DFT results

formula, space group, system, theory, atomic volume [Å3/atom], measured
MnFe8Ni3, Pmmm, -, SevenNet-l3i5 (machine-learned potential), 11.5, -
orthorhombic NPRu, #31, Pm-type ordering, PET-OMat-S (machine-learned potential), 11.6, -
monoclinic C2H12B2N2, #14, -, r2SCAN+D4+SOC, 7.2, "volume = 7.55 Å³/atom (100 K, diffraction)"
trigonal Ba2PbS3, #164, -, WC, 29.8, -
tetragonal Ge3Mg4N8Si, #81, -, PBEsol, 11.5, -
trigonal AgScSe2, #156, -, PBEsol, 23.0, -
trigonal Hg4S3Te3Zn2, #156, P = 4.5 GPa, Stillinger-Weber (force field), 25.6, -
monoclinic Ag6O7Si2, #13, +1.5% uniaxial deformation along [010], PBEsol, 13.2, unstrained Ag6O7Si2 (P2/c): volume = 13.57 Å³/atom (diffraction)
tetragonal Ge2Pd3RuSi2, #99, -, PBEsol, 14.4, -
In4Al2NAs5, P3m1, at 3 GPa, PBEsol, 23.0, -
cubic Co, #223, -, PBEsol, 10.7, "Co (Fm-3m): volume = 11.13 Å³/atom (291 K, diffraction)"
trigonal PtS2Se2Ti, #164, -, optB88-vdW, 21.2, -
tetragonal CeOPPt, #129, P = 8 GPa, SCAN+rVV10, 14.8, -
trigonal CoNb3Ni2Si3, #156, -, r²SCAN, 14.9, -
trigonal MnSe2, #164, parallel spin alignment, rev-vdW-DF2, 19.9, MnSe2 (Pa-3): volume = 22.02 Å³/atom (diffraction)
trigonal Bi2Hf3P2Zr, #156, -, AM05, 21.0, -
rhombohedral C3Cr2NTi2, #166, -, HSE06, 8.8, -
tetragonal O2Si, #141, initial structure: I41/amd, r2SCAN+D3(BJ)-ATM, 19.9, O2Si (P3221): volume = 12.55 Å³/atom (diffraction)
tetragonal MnV4, #87, -, OFR2, 12.4, -
tetragonal GePtTi, #129, (001)-plane biaxial strain: +1.5%, rMS-RPBEl, 18.7, -
monoclinic CSi9Sn4, #8, -, HISS+SOC, 21.3, -
tetragonal Co2WZn, #123, -, PET-OMat-S (machine-learned potential), 12.5, -
tetragonal Au4Cr, #87, parallel spin alignment, r²SCAN, 17.1, -
beta-NTa2, -, (0001)-plane biaxial strain: -0.75%, PBEsol, 13.0, -